## X2-Y2SiO5 (space group C2/c)
r²SCAN results
formation energy per atom: -3.66 eV/atom
expt.: formation enthalpy -2868 kJ/mol (high-temperature drop solution calorimetry)